Simulation summary

CoNiAl (11-20) [P3m1], d_slab = 3.9 Å by MACE-MPA-0 (machine-learned potential) -> surface formation energy 1.83 J/m^2
NaGeN (11-20) [P6₃mc], d_slab = 9.3 Å by rVV10 -> calculated energy gap 0.88 eV
ordered PtGe₀.₅Si₀.₅, (100) slab, film thickness ca. 10 Å, Miller indices {110} referred to the underlying tetragonal lattice by DFT (PBEsol) -> mean density of states in a window of roughly ±0.2 eV centred on EF 0.200 states/eV per atom
ordered BeSe₀.₅S₀.₅ [P-4m2] by PET-OMAD-S (machine-learned potential) -> V/N 15.5 Å3/atom
ordered Ge₀.₅Si₀.₅O₂ (100) [Cmmm], d_slab = 6.1 Å by WC -> electron affinity (EA) 4.87 eV
Sn3SiGe4 [P-43m] by PET-OMAD-S (machine-learned potential) -> B0 54 GPa
gray tin (elemental tin), (311) surface plane, 11.8-Å-thick slab passivated with hydrogen by DFT (PBEsol) -> γ (relative to bulk and molecular H₂) 0.580 J/m^2
fluorite-type PtSn₂ (111), d_slab = 3.8 Å by DFT-LDA -> surface formation energy 0.81 J/m^2
Pb₃S₂Se [P-3m1], tellurium at the selenium position (Te(Se)), sublattice concentration 1/4 by DFT (PBE) -> calculated energy gap between occupied and unoccupied states 0.158 eV
Nb₄C₂PS [P-6m2], nitrogen at the carbon position (N(C)), +2.4% biaxial strain in the (0001) plane, 1/8 doping by r2SCAN meta-GGA -> mean density of states in a window of roughly ±0.4 eV centred on EF 0.385 states/eV per atom
TiPt₃SSe₇ [Pm], tellurium at the selenium position (Te(Se)) (site 2 of 7), sublattice concentration 1/14 by DFT (PBE) (remark: doubtful: it includes the strain energy of another functional's geometry) -> substitution energy E_sub 0.17 eV
Hg2ZnTe3 [Imm2], (010) surface, 13.3 Å film by DFT (PBEsol) -> calculated energy gap 0.88 eV
TiSiO₄ (titanium orthosilicate) [C2/m], (100) surface plane, d_slab = 4.4 Å by r2SCAN meta-GGA -> electron affinity (EA) 4.29 eV
cuprite (dicopper oxide) by PBE+D3 -> calculated min. direct gap 0.600 eV [experimental value: band gap 2.0 eV (0 K)]
WO₂ (tungsten(IV) oxide) [R3m], two-dimensional crystal, 1L by HSE06@PBE (remark: doubtful: the step to a band edge, which was taken from another method's bands, may not hold here) -> calculated energy gap 2.29 eV
Al₂GaB₃N₃P₃ [P31m] by PBE0@PBE -> calculated energy gap 2.47 eV
InTe [P63/mmc], sheet, 3 layers by HSE06 hybrid DFT -> calculated energy gap 1.23 eV [experimental value: InTe (P63/mmc): band gap 2.1 eV (film, 1 layer, scanning tunnelling spectroscopy)]
ZnSnO3 [R32], neutral Li interstitial, 40-atom cell, from the pure elements by PET-OMat-S (machine-learned potential) -> E_f -1.16 eV
Sn₂PbSi [P2₁/m], antimony at the lead position (Sb(Pb)), sublattice concentration 1/8 by r2SCAN meta-GGA -> a-axis lattice constant 7.859 Å, b 4.485 Å, unit-cell edge length c 7.849 Å, average distance from the dopant site to its 4 nearest neighbors 2.836 Å, ΔV/V (per-atom volumes) 0.199 %
wurtzite zinc(II) selenide (10-10), d_slab = 3.5 Å by DFT-LDA -> calculated energy gap 2.19 eV [experimental value: bulk ZnSe (wurtzite, P63mc): band gap 2.8 eV]
Si₂CGe [Pmm2], neutral carbon monovacancy (V(C)) (site 3 of 3), relative to the pure elements, supercell of 32 atoms by DFT (PBEsol) (remark: doubtful) -> E_f 1.38 eV
CoRuAl₂ (110) [P4/mmm], d_slab = 6.2 Å by DFT (PBEsol) -> mean density of states in a window of roughly ±0.2 eV centred on EF 1.091 states/eV per atom
ordered PbS₀.₅Se₀.₅ [R-3m] by PET-OMat-S (machine-learned potential) -> V/N 28.5 Å3/atom
ScYO₃ [R3c], neutral yttrium monovacancy (V(Y)), 30 atoms/cell by DFT (PBEsol) -> average outward relaxation of the first-neighbor shell around the defect 0.327 Å, greatest distance moved by any host atom 0.390 Å